Simulation summary

Within SevenNet-0 (machine-learned potential), Hf2PtGe2 in C2/m is found to have a mean atomic volume of 18 Å3/atom.
monoclinic Ta₅Pt in #12 was studied in MACE-MPA-0 (machine-learned potential), where its mean atomic volume equals 18 Å3/atom.
Measurements on MgSO4 (Pnma) find a volume of 11.39 Å³/atom (300 K, diffraction). Within MS1, cubic MgSO₄ in #216 is found to have a mean atomic volume of 20 Å3/atom.
monoclinic TaMoS₂Se₂ in #10 was studied in rVV10, where its mean atomic volume equals 21 Å3/atom.
orthorhombic In₂Al₃P₄As in #44 was studied in r2SCAN, where its mean atomic volume equals 23 Å3/atom.
Within r2SCAN, cubic Nb₂WMo in #216 is found to have a mean atomic volume of 17 Å3/atom.
Within PET-OMat-S (machine-learned potential), monoclinic Pb₃SnSe₂Te₂ in #8 is found to have a mean atomic volume of 32 Å3/atom.
Within vdW-DF2, orthorhombic La₂Lu₄IrTe₂ in #38 is found to have a mean atomic volume of 31 Å3/atom.
tetragonal Hf₃Rh₄Ni in #123 was studied in MACE-MPA-0 (machine-learned potential), where its mean atomic volume equals 16 Å3/atom.
CuCdBi in F-43m was studied in r2SCAN, where its mean atomic volume equals 23 Å3/atom.
tetragonal TaW₄Mo₅ in #123 was studied in PET-MAD-S 1.6 (machine-learned potential), where its mean atomic volume equals 16 Å3/atom.
Within r2SCAN, Hg8Se3STe4 in C2 is found to have a mean atomic volume of 32 Å3/atom.
Within EAM (force field), monoclinic Co₃PdNi₆ in #11 is found to have a mean atomic volume of 11 Å3/atom.
Measurements on TiNiSi (Pnma) find a volume of 13.19 Å³/atom (diffraction). orthorhombic TiNiSi in #62 was studied in PBEsol, where its mean atomic volume equals 13 Å3/atom.
tetragonal Ga₂Sn₂Bi in #127 was studied in r2SCAN, where its mean atomic volume equals 25 Å3/atom.
tetragonal RbNa₂SbO₄ in #121 was studied in MACE-MPA-0 (machine-learned potential), where its mean atomic volume equals 18 Å3/atom.
Within SevenNet-0 (machine-learned potential), hexagonal YbPt₅ in #191 is found to have a mean atomic volume of 18 Å3/atom.
Within PBEsol, La4AsPSe2 in C2 is found to have a mean atomic volume of 27 Å3/atom.
Within PBEsol+U, BaSrZnSeO6 in F-43m is found to have a mean atomic volume of 12 Å3/atom.
cubic CuAgB₂C₈N₈ in #216 was studied in revTPSS, where its mean atomic volume equals 18 Å3/atom.
orthorhombic Y₂LuNi₃In₃ in #38 was studied in PBEsol, where its mean atomic volume equals 19 Å3/atom.
Within r2SCAN, hexagonal MgZn₅Se₆ in #189 is found to have a mean atomic volume of 23 Å3/atom.
tetragonal Hf₄FeZn in #123 was studied in HSE06 (remark: doubtful: a missing or small moment may come from starting with too little spin, or none), where its mean atomic volume equals 19 Å3/atom.
Within PET-MAD-S 1.6+D3(BJ) (machine-learned potential), monoclinic HfZrMo₄O₁₆ in #12 is found to have a mean atomic volume of 15 Å3/atom.